{"formula": "SnZrS₂Se₂", "sg": "Pmn2₁", "case": "atomically thin sheet, 3 ML", "xc": "HSE06+D3(BJ)", "theoretical lowest direct band-gap energy E_dir [eV]": 1.469}
{"formula": "SnAuBa", "sg": "Imm2", "case": "(100) face, thickness t = 4.9 Å", "xc": "DFT-HSE06", "theoretical lowest direct band-gap energy E_dir [eV]": 0.466}
{"formula": "Al₂InPSb₂", "sg": "P3m1", "case": "(112̄0) face, thickness t = 6.4 Å", "xc": "r2SCAN+SOC", "theoretical lowest direct band-gap energy E_dir [eV]": 0.535}
{"formula": "Ag₂Se", "sg": "Pnma", "case": "(100) face, thickness t = 10.5 Å", "observed": "bulk Ag2Se (P212121): band gap = 0.07 eV (approximate)", "xc": "DFT-HSE06", "remark": "doubtful: the cells may differ in a second way, such as a distortion that only some of them made, so their differences needn't come from the stated change", "theoretical lowest direct band-gap energy E_dir [eV]": 1.199}
{"formula": "AlCd₂AgSe₄", "sg": "I4̄2m", "case": "(100) face, thickness t = 6.0 Å", "xc": "DFT-HSE06", "theoretical lowest direct band-gap energy E_dir [eV]": 2.228}
{"formula": "CuFrO₂", "sg": "Cmcm", "case": "(100) face, thickness t = 5.5 Å", "xc": "DFT-HSE06", "theoretical lowest direct band-gap energy E_dir [eV]": 3.374}
{"formula": "Mg2CdZnO4", "sg": "Cm", "case": "(010) surface, 6.7 Å film", "xc": "DFT-HSE06", "theoretical lowest direct band-gap energy E_dir [eV]": 3.249}
{"formula": "Cs₂NH₅", "sg": "Cm", "case": "(010) face, thickness t = 10.9 Å", "xc": "DFT-PBEsol", "theoretical lowest direct band-gap energy E_dir [eV]": 2.438}
{"formula": "Ge3Si2", "sg": "I41/amd", "case": "(001) surface, 20.9 Å film, hydrogen-capped", "xc": "DFT-HSE06", "theoretical lowest direct band-gap energy E_dir [eV]": 1.343}
{"formula": "AsSBr", "sg": "P2₁/m", "xc": "HSE06+D3", "theoretical lowest direct band-gap energy E_dir [eV]": 1.956}
{"formula": "PbSr₄Se₅", "sg": "I4/m", "case": "(100) face, thickness t = 9.8 Å", "xc": "HISS+SOC", "theoretical lowest direct band-gap energy E_dir [eV]": 2.228}
{"formula": "Y₂OBr₂", "sg": "C2/m", "case": "atomically thin sheet, 2 ML", "xc": "HSE06+D3(BJ)", "theoretical lowest direct band-gap energy E_dir [eV]": 0.545}
{"formula": "TaYO₄", "sg": "I4₁md", "case": "(110) face, thickness t = 7.3 Å", "observed": "bulk TaYO4 (C2/c): optical gap = 5.0 eV (single crystal, absorption edge from Tauc plots of polarized transmittance)", "xc": "DFT-r2SCAN", "theoretical lowest direct band-gap energy E_dir [eV]": 4.161}
{"formula": "BeK₄P₂", "sg": "R3̄m", "case": "(112̄0) face, thickness t = 11.0 Å", "xc": "DFT-HSE06", "theoretical lowest direct band-gap energy E_dir [eV]": 1.172}
{"formula": "K2PbSSe", "sg": "P21/m", "case": "(010) surface, 10.8 Å film", "xc": "HISS", "theoretical lowest direct band-gap energy E_dir [eV]": 2.311}
{"formula": "KLiS", "sg": "P4/nmm", "case": "(100) surface, 8.5 Å film", "xc": "DFT-PBEsol", "theoretical lowest direct band-gap energy E_dir [eV]": 2.508}
{"formula": "ZnSb₂", "sg": "P2₁/c", "case": "(001) face, thickness t = 12.9 Å", "xc": "DFT (LDA)", "theoretical lowest direct band-gap energy E_dir [eV]": 0.672}
{"formula": "Pb2PdCl6", "sg": "P21/c", "case": "(001) surface, 8.1 Å film", "xc": "DFT-HSE06", "theoretical lowest direct band-gap energy E_dir [eV]": 3.224}
{"formula": "Pb₄MgS₂Se₃", "sg": "R3m", "xc": "DFT-HSE06", "theoretical lowest direct band-gap energy E_dir [eV]": 0.956}
{"formula": "IrSbS", "sg": "Pca2₁", "xc": "GW (G0W0 from r2SCAN)", "theoretical lowest direct band-gap energy E_dir [eV]": 2.187}
{"formula": "Pt₂SSe₂Te", "sg": "P2₁", "case": "atomically thin sheet, 3 ML", "xc": "HSE12+SOC", "theoretical lowest direct band-gap energy E_dir [eV]": 1.736}
{"formula": "Cu2HfSe3", "sg": "C2/m", "case": "(110) surface, 3.7 Å film", "xc": "HLE16", "theoretical lowest direct band-gap energy E_dir [eV]": 1.565}
{"formula": "SrRhO6I", "sg": "P312", "case": "(11-20) surface, 10.4 Å film", "xc": "DFT-r2SCAN", "theoretical lowest direct band-gap energy E_dir [eV]": 1.105}
{"formula": "Cd₃S₂Te", "sg": "Imm2", "case": "(010) face, thickness t = 6.4 Å", "xc": "DFT-HSE06", "theoretical lowest direct band-gap energy E_dir [eV]": 1.936}
{"formula": "Cd₃MgSTe₃", "sg": "P3m1", "case": "(112̄0) face, thickness t = 4.5 Å", "xc": "N12-SX", "theoretical lowest direct band-gap energy E_dir [eV]": 3.305}
{"formula": "HfS₂", "sg": "Fd3̄m", "case": "(001) face, thickness t = 7.7 Å", "xc": "r2SCAN+D3(BJ)", "theoretical lowest direct band-gap energy E_dir [eV]": 1.036}
{"formula": "AlInSe₂", "sg": "Cc", "case": "(010) face, thickness t = 8.7 Å", "xc": "DFT-HSE06", "theoretical lowest direct band-gap energy E_dir [eV]": 2.696}
{"formula": "In3AsSSe2", "sg": "Pmn21", "case": "(100) surface, 4.1 Å film", "xc": "HISS", "theoretical lowest direct band-gap energy E_dir [eV]": 3.148}
{"formula": "PtSn₂S₅Se", "sg": "Cm", "xc": "HISS", "theoretical lowest direct band-gap energy E_dir [eV]": 2.307, "hole eff. mass (directional harmonic avg.) [m_e]": 1.044}
{"formula": "Sc5SbSe5", "sg": "C2/m", "case": "(100) surface, 5.8 Å film", "xc": "r2SCAN+SOC", "remark": "doubtful: the gap is so narrow that the bands may be crossed or inverted", "theoretical lowest direct band-gap energy E_dir [eV]": 0.150}
{"formula": "In3Al2NP4", "sg": "Cm", "case": "(010) surface, 7.8 Å film", "xc": "DFT-HSE06", "theoretical lowest direct band-gap energy E_dir [eV]": 2.312}
{"formula": "Cu2GeSe2Te", "sg": "Imm2", "case": "(010) surface, 11.9 Å film", "xc": "DFT-HSE06", "theoretical lowest direct band-gap energy E_dir [eV]": 0.860}